Computed values

Experimentally, HfC (Fm-3m) has a formation enthalpy of -230.1 kJ/mol, or -1.192 eV/atom (298 K). According to DFT (PBE), B1 HfC (remark: doubtful: it includes the strain energy of another functional's geometry) has a formation energy of -0.96 eV per atom.
According to EAM (force field), the (0001) facet of Cu₂Al₃ [#164] (15.0 Å slab) has a surface energy of 0.99 J/m².
At the BLYP level, a neutral Cd vacancy in MgCdZnO3 [P3m1] (24-atom cell, from the pure elements) shows a formation energy of 3.12 eV.
As measured, PtSi (Pnma) has a work function of 4.97 eV. At the RPBE level, the (100) facet of orthorhombic PtSi [#62] (5.7 Å slab) shows a work function of 4.92 eV.
Experimentally, undoped BN (P-6m2) has an optical gap of 6.04 eV (deep-UV cryogenic micro-photoluminescence of the exciton). According to r2SCANh, a neutral B vacancy (site 1 of 2) in BN [P-6m2] (36-atom cell) has a theoretical widest gap near the Fermi level of 2.352 eV, a theoretical gap between filled and empty levels of 0.000 eV, a net spin moment of the cell of 2.999 μB and a largest spin moment on one atom of 0.622 μB.
At the DFT-LDA level, MgZn2-type ZrRe₂ shows a density of states within about 0.4 eV of the Fermi level of 0.963 states/eV per atom.
At the DFT (PBE) level, the (10-10) surface of GaAl5N6 [P31m] (14.1 Å film) shows an ionization potential of 5.84 eV.
At the HSE06@PBE level, In₄GaP₄As [#8] shows a theoretical smallest direct gap of 1.196 eV.
According to DFT (PBEsol), the (001) facet of γ-Ni (5.2 Å slab) has a density of states within about 0.2 eV of the Fermi level of 1.625 states/eV per atom, a spin polarisation near the Fermi level of -79.32 % and a largest spin moment on one atom of 0.797 μB.
According to PET-OMat-S (machine-learned potential), the neutral point defect Alᵢ in InGa₂AlP₄ [#160] (32-atom supercell, referenced to the pure elements) has a formation energy of 2.51 eV.
According to DFT (PBE), Sc₄AlInN₆ [#5] has a volume of 11.3 Å³ per atom.
According to PET-MAD-S 1.6 (machine-learned potential), TiVGeSi3 [C2] has a lowest optical phonon at the zone centre (negative if imaginary) of 156.0 cm⁻¹.